LaPb2NbO6 (Pmm2)
functional: HSEsol
calculated electronic band gap: 2.76 eV

NbO2 (C2/m), biaxial ε∥ = +2.4%, (100) plane
functional: SevenNet-l3i5 (machine-learned potential)
strain-induced change in total energy: 8.255 meV atom⁻¹
average in-plane stress (σxx + σyy)/2 (tensile > 0): 4.082 GPa

ScSb3Se4Te2 (R3m)
functional: PBE+D3(BJ)
calculated electronic band gap: 0.18 eV

MgCd2O3 (P-3m1)
functional: DFT-PBE
calculated direct gap Eg,dir: 0.565 eV

ZrTiV2O8 (C222), uniaxially strained by -1% along [100]
functional: DFT-PBEsol
average DOS within approximately ±0.4 eV of the Fermi level: 0.424 states/eV per atom
spin polarisation of the electronic states near the Fermi level: 88.71 %
maximum site-projected spin moment: 0.951 μB
strain-induced change in total energy: 0.614 meV atom⁻¹
uniaxial stress (+ tensile, − compressive): -1.567 GPa

HfZr6VN8 (P2/m)
functional: PET-OMat-S (machine-learned potential)
lowest q = 0 optical phonon frequency ν_opt (minus sign if imaginary): 65.34 cm⁻¹

W3TeO12 (Pmmm)
functional: DFT-PBE
formation enthalpy: -1.79 eV/atom

Ta3VO10 (Pm), biaxial ε∥ = +0.8%, (001) plane
functional: DFT-PBEsol
remark: doubtful: the cells may differ in a second way, such as a distortion that only some of them made, so their differences needn't come from the stated change
unit-cell parameter c: 12.64 angstrom
volumetric mass density: 6.629 g cm⁻³
⟨dNN⟩: 1.862 angstrom
shortest Ta–neighbor distance in the first coordination shell: 1.850 angstrom
longest center-to-vertex distance in the Ta coordination polyhedron: 2.225 angstrom
strain perpendicular to the (001) plane: -0.596 %

ordered In0.5Al0.5Sb (P-4m2)
functional: DFT-PBE
Voigt–Reuss–Hill shear modulus: 24.09 GPa
E_Hill: 60.94 GPa
c11: 80.18 GPa
c12: 18.08 GPa
c13: 31.82 GPa

IrCu2Al6 (P2/m), at a pressure of 16 GPa
functional: DFT (LDA)
average DOS within approximately ±0.2 eV of the Fermi level: 0.298 states/eV per atom

cubic perovskite KNiF3, biaxial ε∥ = +1.5%, (001) plane
functional: PBE0
remark: not the ground state
maximum site-projected spin moment: 1.830 μB
lab value: unstrained KNiF3 (perovskite, Pm-3m): ordered moment 1.9 μB (for Ni, neutron diffraction)

Nb2W2S7Se (Pm), -2.4% uniaxial strain along [100]
functional: PBE+D3(BJ)
atomic volume: 18.0 Å3/atom

natrite (Na2CO3), biaxial ε∥ = +2.4%, (100) plane
functional: DFT-PBE
atomic volume: 12.4 Å3/atom
lab value: unstrained Na2CO3 (C2/m): volume 11.52 Å³/atom (diffraction)

ordered PdSi0.25Ge0.75 (P2_1/m), at a pressure of 9 GPa
functional: DFT (r2SCAN)
lattice parameter along the a axis: 5.652 angstrom
unit-cell edge length b: 3.433 angstrom
unit-cell parameter c: 12.33 angstrom
volumetric mass density: 9.326 g cm⁻³
⟨dNN⟩: 2.453 angstrom
shortest Si–neighbor distance in the first coordination shell: 2.406 angstrom

MgPb2S2Se (Imm2), -4.5% biaxial strain in the (001) plane, other dimensions held
functional: PBE+D3(BJ)
remark: doubtful: the gap is so narrow that the bands may be crossed or inverted
calculated direct gap Eg,dir: 0.509 eV

BiVO4 (P4/nbm)
functional: MACE-MPA-0 (machine-learned potential)
atomic volume: 13.0 Å3/atom
lab value: BiVO4 (Pbcn): volume 13.44 Å³/atom (diffraction)

YScGa2N4 (R-3m)
functional: rVV10
remark: doubtful: it includes the strain energy of another functional's geometry
formation enthalpy: -0.89 eV/atom

PtTiN2 (R-3m)
functional: PW91
remark: doubtful: it includes the strain energy of another functional's geometry
formation enthalpy: -0.08 eV/atom

LaScAl2O6 (P-3m1)
functional: revTPSS
calculated electronic band gap: 3.52 eV

ordered WS1.25Se0.75 (P1)
functional: PBE+D3(BJ)
energy difference ΔE with respect to the Cm arrangement having 45% dissimilar-atom pairs: -1.897 meV atom⁻¹

CuAu-I ordered In0.5Ga0.5As (P-4m2)
functional: PET-OMat-S (machine-learned potential)
atomic volume: 26.7 Å3/atom

In3Al3PAs5 (P3m1), biaxial ε∥ = +3%, (0001) plane
functional: DFT (LDA)
lattice parameter along the a axis: 4.226 angstrom
unit-cell parameter c: 19.80 angstrom
volumetric mass density: 4.506 g cm⁻³
⟨dNN⟩: 2.495 angstrom
shortest In–neighbor distance in the first coordination shell: 2.599 angstrom
longest center-to-vertex distance in the In coordination polyhedron: 2.623 angstrom

MnCu3 (Cmmm)
functional: TPSS
remark: not the ground state
average DOS within approximately ±0.2 eV of the Fermi level: 0.457 states/eV per atom
mean carrier speed at the Fermi energy: 4.488 10⁵ m/s
spin polarisation of the electronic states near the Fermi level: -35.65 %
maximum site-projected spin moment: 3.372 μB

CdHgSTe (Pmm2), biaxial ε∥ = +1%, (001) plane
functional: DFT (r2SCAN)
lattice parameter along the a axis: 4.474 angstrom
unit-cell edge length b: 4.478 angstrom
unit-cell parameter c: 6.093 angstrom
volumetric mass density: 6.428 g cm⁻³
⟨dNN⟩: 2.655 angstrom
shortest Cd–neighbor distance in the first coordination shell: 2.590 angstrom